First-principles data

Calculations on Ag2BiAsO6 (C2) (-1.2% [100] uniaxial strain) with r2SCAN meta-GGA yield a lowest Γ-point phonon frequency excluding acoustic modes (imaginary reported as negative) of 63.71 1/cm. Calculations on ScAu4 (I4/m) with HSE06 hybrid DFT (remark: without LO-TO splitting) yield a highest phonon wavenumber at q = 0 (without LO–TO splitting) of 216 1/cm. With DFT (PBEsol), we obtain for Ca3MgRh4N4 (I-42m) a formation energy per atom of -0.56 eV atom⁻¹. Calculations on YTi2Rh3 (P4/mmm) (in the unit cell of YHf2Rh3) with HSE06 hybrid DFT (remark: without LO-TO splitting) yield a highest phonon wavenumber at q = 0 (without LO–TO splitting) of 261 1/cm. Calculations on ScIr2NiB (P4/mmm) with r2SCAN meta-GGA yield a V/N of 13.2 Å^3/atom. Calculations on Ba4SnP (P4/mmm) (in the unit cell of Sr4SnP) with HSE06 hybrid DFT yield a calculated VBM–CBM gap of 0.00 eV. Calculations on CrPd4Au (Pmmm) with HISS yield a V/N of 15.6 Å^3/atom. Calculations on TiSiN2O (Cc) with DFT (PBEsol) yield a directionally averaged long-wavelength refractive index of 2.197. Calculations on ZrAuZn4 (P6/mmm) with SevenNet-0 (machine-learned potential) yield a lowest Γ-point phonon frequency excluding acoustic modes (imaginary reported as negative) of 55.25 1/cm. Calculations on Li2Ca2Br3Cl3 (P1) with r2SCAN+D3(BJ)-ATM yield a calculated VBM–CBM gap of 5.63 eV. With GFN1-xTB (tight binding), we obtain for AlB4N5 (I-4m2) a θD from the mean sound velocity of 1402 K. With HSE12s+SOC, we obtain for TaMoRuPt (Pmmm) a calculated VBM–CBM gap of 0.00 eV. Calculations on Zn2SeTe (P-4m2) with DFT (PBEsol) yield a formation energy per atom of -0.51 eV atom⁻¹. Calculations on MgPd2Al (P4/mmm) with TM yield a calculated VBM–CBM gap of 0.00 eV. Calculations on 3C-SiC (F-43m) (+1% biaxial strain in the (110) plane) with AM05 yield a calculated min. direct gap of 4.303 eV. As measured, unstrained SiC (cubic, F-43m) has a smallest direct gap of 6.0 eV (300 K). Calculations on TiIr2Al (I4/mmm) with OFR2 yield a V/N of 14.1 Å^3/atom. Calculations on Ga2AlAsSb2 (I-4m2) with DFT (PBEsol) yield a V/N of 21.3 Å^3/atom. Calculations on MgHg2BeTe4 (P-4m2) with PET-OMat-S (machine-learned potential) yield a V/N of 32.3 Å^3/atom. With HSE06 hybrid DFT, we obtain for CuRh3 (I4/mmm) (remark: without LO-TO splitting) a highest phonon wavenumber at q = 0 (without LO–TO splitting) of 252 1/cm. Calculations on HfTaV2Ge2 (P4mm) with WC (remark: doubtful: it includes the strain energy of another functional's geometry) yield a formation energy per atom of -0.54 eV atom⁻¹. With HSE06 hybrid DFT, we obtain for CuHg2AlS4 (I-42m) (in the unit cell of CuHg2AlSe4) a calculated min. direct gap of 1.058 eV. Calculations on ZnZr3N (Pmmm) with GAM yield a DOS near EF (about ±0.2 eV) of 0.599 states/eV per atom. Calculations on In3AlAs3P (R3m) with GFN1-xTB (tight binding) yield a V/N of 25.4 Å^3/atom. Calculations on t-LaNbO4 (under biaxial strain of +1.6% in the (001) plane) with HISS yield a calculated min. direct gap of 6.714 eV, an E_strained − E_unstrained of 5.786 meV atom⁻¹ and a mean in-plane stress (negative in compression) of 4.035 GPa. As measured, unstrained LaNbO4 (monoclinic fergusonite, C2/c) has a band gap of 4.35 eV (powder, UV-vis diffuse reflectance). Calculations on Cs2NaLuI6 (Fm-3m) with r2SCAN meta-GGA yield a V/N of 45.1 Å^3/atom. With PET-OMAD-S (machine-learned potential), we obtain for Lu2B3C (Imm2) a formation energy per atom of -0.53 eV atom⁻¹. Calculations on YBiO2S (P3m1) with HSE06 hybrid DFT yield a V/N of 17.3 Å^3/atom. Calculations on FePt2Hg (P4/mmm) (on the lattice of FePt2Zn) with SOGGA yield a net spin moment of 0.84 μB/atom. Calculations on LaAlSi (I4_1md) with r2SCAN meta-GGA yield a V/N of 23.0 Å^3/atom. With HSE06 hybrid DFT, we obtain for Rh3Ag2Sb (P-3m1) (-1.2% biaxial strain in the (0001) plane) a calculated VBM–CBM gap of 0.00 eV. With HISS+SOC, we obtain for Hf2ZrTiSe8 (P3m1) a calculated min. direct gap of 1.072 eV. With TPSS, we obtain for Ca2PdAu (Fm-3m) a V/N of 22.7 Å^3/atom.